First-principles data

Formula	Space group	Case	Theory	Remark	Result	measured
AlGaIn2As4	Cm, no. 8	-	DFT-r2SCAN	without LO-TO splitting	highest zone-center phonon frequency 349 cm-1	-
α-CO	P213	at 1.5 GPa	DFT (LDA)	-	volume 14.9 Å³/atom	-
lithium fluorosilicate (Li2SiF6)	P-31m, no. 162	-	DFT-r2SCAN	without LO-TO splitting	highest zone-center phonon frequency 704 cm-1	-
ZnHgBeTe3	Imm2, no. 44	-	DFT-HSE06	-	calculated smallest direct gap 1.644 eV	-
As2O2Se	I4/mmm, no. 139	-	DFT-r2SCAN	-	formation energy -0.45 eV/atom	-
CdY2Ag	P4/mmm	-1.2% biaxial strain in the (001) plane	HISS	-	volume 25.1 Å³/atom	-
GaMn2Cr	Fm-3m, no. 225	(001) biaxial strain, ε = +1.2%	BLYP	-	density of states within about 0.2 eV of the Fermi level 1.017 states/eV per atom; mean Fermi velocity 2.573 10⁵ m/s; spin polarisation near the Fermi level -38.33 %; largest spin moment on one atom 3.355 μB	-
ordered VSe1.5Te0.5	P-6m2, no. 187	-	HSE06+D3(BJ)	-	calculated band gap 0.00 eV	-
CuHfP2	P4/nmm	-	vdW-DF-cx	-	formation energy -0.77 eV/atom	-
HgAcO6I	P312, no. 149	-	SCAN+rVV10	-	calculated band gap 1.87 eV	-
rock-salt vanadium monocarbide	-	sheared by +3.38% between the [110] and [001] axes	DFT-r2SCAN	-	calculated band gap 0.00 eV	unstrained VC (NaCl type, Fm-3m): band gap 0 eV (a metal, no gap)
Ge2PtS2Te	P3m1	-	DFT (LDA)	-	volume 18.8 Å³/atom	-
SnRu	Pm-3m, no. 221	-	DFT-r2SCAN	-	density 11.01 g/cm³; mean distance to the nearest neighbour 2.782 Å; lattice constant a 3.212 Å; mean distance from the Sn site to its 8 nearest neighbours 2.782 Å	-
ZnTiSc	P4/nmm, no. 129	-	HISS	-	volume 18.3 Å³/atom	-
Ir7Ti	Fm-3m, no. 225	-	GFN1-xTB (tight binding)	without LO-TO splitting	highest zone-center phonon frequency 172 cm-1	-
Sr2MgSbAs	Cmc21	-	r²SCAN+rVV10	doubtful: it includes the strain energy of another functional's geometry	energy of mixing from Sr2MgSb2 and Sr2MgAs2 in the Cmc21 structure -1.704 meV/atom	-
Cu2CaSi	R-3m, no. 166	-	DFT-r2SCAN	-	density of states within about 0.2 eV of the Fermi level 0.321 states/eV per atom; mean Fermi velocity 7.103 10⁵ m/s; Drude plasma energy (mean over directions) 5.350 eV; Drude plasma energy (in the basal plane) 6.137 eV; Drude plasma energy (along c) 3.248 eV; resistivity times mean free path, ρλ (mean over directions) 14.41 10⁻¹⁶ Ω m²	-
MgTiO3	R32	on the lattice of MgHfO3	DSH	-	calculated band gap 3.76 eV	unstrained MgTiO3 (geikielite, R-3): band gap 3.7 eV
TiNiCuSi2	I-4m2	-	DFT-r2SCAN	-	lowest optical phonon at the zone centre (negative if imaginary) 163.2 cm⁻¹	-
AgPdNb4	Cmmm, no. 65	cell parameters taken from Zr4PdAg	MACE-MPA-0 (machine-learned potential)	-	lowest optical phonon at the zone centre (negative if imaginary) -63.97 cm⁻¹	-
ScGaAlN3	Imm2	-	DFT-PBEsol	-	transverse speed of sound in a polycrystal 5.136 km/s; elastic Debye temperature 795.9 K	-
2H-NbS2	P63/mmc	+6.75% shear strain between [1-100] and [0001]	HSE06+D3(BJ)	-	calculated band gap 0.00 eV	unstrained NbS2 (P63/mmc): band gap 0 eV (a metal, no gap)
Au2IrCoSr8	I4/mmm, no. 139	-	HSEsol	doubtful	volume 35.5 Å³/atom	-
niobium diphosphide (NbP2)	C2/m, no. 12	-	MS0	-	volume 16.0 Å³/atom	-
Ca2BaSiO5	P-42m, no. 111	-	r²SCAN+D4	doubtful: the cell and its end members may not have kept one structure	energy of mixing from Ba3SiO5 and Ca3SiO5 in the P-43m structure 72.52 meV/atom	-
stannite CdCu2SiTe4	I-42m, no. 121	(001) biaxial strain, ε = +0.5%	DFT-r2SCAN	-	volume 28.1 Å³/atom	-
ZnFe3	Pm-3m, no. 221	-	DFT-HSE06	-	net magnetic moment 2.20 μB/atom	-
Sc4Al3	P6/mmm	-	DFT-HSE06	-	lowest optical phonon at the zone centre (negative if imaginary) 138.9 cm⁻¹	-
HfYN2	R-3m, no. 166	-	SCAN+rVV10	-	volume 12.7 Å³/atom	-
ZnYCa	I4mm, no. 107	-	r²SCAN+SOC	-	density of states within about 0.2 eV of the Fermi level 0.888 states/eV per atom; mean Fermi velocity 2.829 10⁵ m/s	-
wurtzite cadmium sulphide	-	-0.5% [1-100] uniaxial strain	DFT-r2SCAN	-	calculated smallest direct gap 1.606 eV	unstrained CdS (P63mc): band gap 2.4 eV (295 K)
Ge3C	P3m1, no. 156	-	DFT-r2SCAN	-	density of states within about 0.2 eV of the Fermi level 0.140 states/eV per atom; resistivity times mean free path, ρλ (mean over directions) 43.96 10⁻¹⁶ Ω m²; resistivity times mean free path, ρλ (in the basal plane) 36.60 10⁻¹⁶ Ω m²; mean Fermi velocity 4.104 10⁵ m/s	-